DFT results

Task: estimate the r²SCAN result for the Si(111) surface.
Answer: γ_surf 1.77 J m⁻²
In experiments on it, the surface energy is 1.23 J/m² ((111) face, fracture surface energy).

Task: estimate the vdW-DF3-opt2 result for ordered MoSe0.5S1.5 [P3m1].
Answer: density ρ 5.53 g/cm3 and energy above the lowest-energy combination of other phases 7 meV atom⁻¹

Q: What does rev-vdW-DF2 give for Cu2SeBr [R3m]?
A: The density ρ is 5.44 g/cm3, the energy above the lowest-energy combination of other phases is 17 meV atom⁻¹ and the density of states at the Fermi energy is 0.54 per eV per atom.

Task: estimate the HSE06 result for V2MgO6 [P-3].
Answer: HSE06 Raman shift of the most intense line above 50 cm⁻¹ 848 cm^-1, HSE06 Raman efficiency of the most intense line above 50 cm⁻¹ 1312.7 10⁻⁹ per cm and steradian, HSE06 Raman efficiency summed over all non-longitudinal modes above 50 cm⁻¹ 3018.7 10⁻⁹ per cm and steradian, integrated intensity of the strongest Raman mode normalized to the total spectral area, calculated with HSE06 43 % and maximum phonon frequency ω_max at Γ (HSE06, no NAC) 887 cm^-1
In experiments on V2MgO6 (C2/m), the highest zone-centre phonon is 925 cm⁻¹ (powder, Raman).

Task: estimate the HSE06 result for BeCu2SiTe4 [I-42m].
Answer: atomic volume 25.2 A^3/atom

Q: What does HSE06 give for SrY15In15SiO48 [P1]?
A: The formation energy is -2.62 eV per atom.

Q: What does r²SCAN give for TaS2 [P63/mmc]?
A: The atomic volume is 20.5 A^3/atom.
In the lab, it shows a volume of 19.18 Å³/atom (diffraction).

Q: What does derived from HSE06, and from the study of self-trapping (r2SCAN+rVV10, with the carrier's self-interaction removed) give for NaSi2N3 [Imm2]?
A: The calculated energy gap minus the level depth of the self-trapped hole polaron is 3.29 eV.

Q: What does the study of a defect (r2SCAN, against HSE06's band edges) give for interstitial H in Mg2Se3S [R-3]?
A: The defect formation energy for a midgap Fermi level, minimized over the allowed atomic chemical potentials is 1.22 eV.

Task: estimate the r²SCAN result for Nb2Sr2SiO7 [Pca21].
Answer: shear modulus 38 GPa and elastic modulus 102 GPa

Q: What does HSE06 give for La5K7H2O10 [P-3m1]?
A: The calculated smallest direct band-gap energy E_g,dir is 4.76 eV and the calculated band gap in the presence of spin-orbit coupling is 4.72 eV.

Task: estimate the r²SCAN result for HfSc5Se8 [Immm].
Answer: compression modulus 66 GPa

Q: What does r²SCAN give for MoNbC [P3m1]?
A: The atomic volume is 13.3 A^3/atom.

Task: estimate the r²SCAN result for the Pb3Pd5(010) surface [P2/c].
Answer: γ_surf 0.84 J m⁻²

Q: What does r2SCAN+rVV10 give for Mo11NbIn3BaS12 [Pm]?
A: The net magnetization is 0.00 μB per atom.

Q: What does r²SCAN give for Ta7Sc2KC9 [P4/mmm]?
A: The shear modulus is 85 GPa and the elastic modulus is 212 GPa.